Compound; Symmetry; Case; Theory; Remark; Result; experimental value
ZnAuTa; P63/mmc; -; DFT-r2SCAN; -; "ρ 15.23 g/cm^3; energy relative to competing phases 137 meV atom⁻¹; crystal binding energy relative to isolated atoms 4.34 eV atom⁻¹; DOS(EF) 0.69 per eV per atom"; -
Cr2MnNiO6; R3; -; r2SCAN+U; -; "maximum local moment m_max 2.74 μ_B; Js 0.85 T; min(E_non-FM) − EFM -25 meV per magnetic atom"; -
SrNb3O6; P6322; -; DFT-r2SCAN; -; cell volume per atom 14.1 Å^3/atom; -
pyrite-type SiO2; -; -; DFT-r2SCAN; -; computed band gap 5.37 eV; SiO2 (hexagonal, P3121): band gap = 8.9 eV (direct)
CdTeO4; I41md; -; r2SCAN+rVV10; -; "ρ 6.62 g/cm^3; energy relative to competing phases 142 meV atom⁻¹; crystal binding energy relative to isolated atoms 3.65 eV atom⁻¹"; -
Cs3AgS; Pm-3m; -; DFT-PBE; -; cell volume per atom 60.9 Å^3/atom; -
Cu3TeS3Br; R3m; -; DFT-HSE06; -; computed direct gap Eg^dir 1.96 eV; -
Th3P4-type La3S4; -; -; DFT-PBE; -; net magnetic moment μ 0.00 μ_B/atom; -
UB; C2/m; -; DFT-r2SCAN; -; "modulus of rigidity (G) 166 GPa; E 388 GPa"; -
IrRhSi2; P21/m; spin-restricted; DFT-r2SCAN; -; B0 219 GPa; -
CrCs2Te2; Ibam; -; DFT-r2SCAN; -; "ρ 4.30 g/cm^3; energy relative to competing phases -8 meV atom⁻¹; crystal binding energy relative to isolated atoms 2.81 eV atom⁻¹; DOS(EF) 0.52 per eV per atom"; -
TiRaO3; Cmcm; -; r2SCANh; -; net magnetic moment μ 0.00 μ_B/atom; -
ordered ZrI0.5Br1.5; P21/m; start: r²SCAN; G0W0@r2SCAN; -; "minimum over k of Ec(k) − Ev(k) in r2SCAN-based G0W0 0.99 eV; difference between the direct and fundamental band gaps (G0W0 from r2SCAN) 0.03 eV"; -
LiBi2O6I; R3; -; DFT-HSE06; -; computed band gap 3.52 eV; -
Mn2Cr5O12; P-1; -; r2SCAN+U; the magnetic order is undecided; "maximum local moment m_max 2.80 μ_B; Js 1.07 T; absolute value of the spin polarization at EF 100 %; min(E_non-FM) − EFM -5 meV per magnetic atom"; -
MnBa2SbO6; R-3m; -; PBE+U; -; ΔEf -2.43 eV atom⁻¹; -
Be2Pd2Co; I4/mmm; -; DFT-r2SCAN; -; B0 180 GPa; -
Ti2Zr3SiAs2; Cmcm; -; DFT-r2SCAN; -; ΔEf -1.02 eV atom⁻¹; -
Mn2AlB2 MAB phase; Cmmm; no spin; DFT-r2SCAN; -; cell volume per atom 8.8 Å^3/atom; Mn2AlB2 (Cmmm): volume = 9.35 Å³/atom (diffraction)
Na2HPO4; P21; -; DFT-HSE06; -; computed direct gap Eg^dir 6.82 eV; -
Cu2BaO2Br; I4/m; -; r2SCAN+rVV10; -; "ρ 5.05 g/cm^3; energy relative to competing phases 72 meV atom⁻¹; crystal binding energy relative to isolated atoms 4.42 eV atom⁻¹; DOS(EF) 0.21 per eV per atom"; -
PH3F5B; R3; -; HSE06+D3; -; net magnetic moment μ 0.00 μ_B/atom; -
Fe4CdCu3O12; Im-3; -; DFT-r2SCAN; -; cell volume per atom 9.5 Å^3/atom; -
VRbBr3; P63/mmc; -; r2SCAN+U; -; "maximum local moment m_max 2.55 μ_B; Js 0.00 T; min(E_non-FM) − EFM -82 meV per magnetic atom"; ordered moment = 1.53 μB (for V, neutron diffraction)
SnBa2I6; P-3m1; -; r2SCAN+rVV10; -; ΔEf -1.47 eV atom⁻¹; -
Sr2NaIO6; P21/c; -; DFT-HSE06; -; computed band gap 4.74 eV; -
CrMnLi2O4; C2/c; -; PBE+U; -; net magnetic moment μ 0.00 μ_B/atom; -
ScLaOSe2; C2/m; -; DFT-HSE06; -; computed band gap 1.10 eV; -
MgSrPH; P4/nmm; -; DFT-r2SCAN; -; net magnetic moment μ 0.00 μ_B/atom; -
OsZrSi; Pnma; -; DFT-r2SCAN; -; ΔEf -0.91 eV atom⁻¹; -
InPtCa; Pnma; -; DFT-PBE; -; net magnetic moment μ 0.00 μ_B/atom; -
Au4LaLiO8; Pmm2; -; DFT-r2SCAN; -; cell volume per atom 14.6 Å^3/atom; -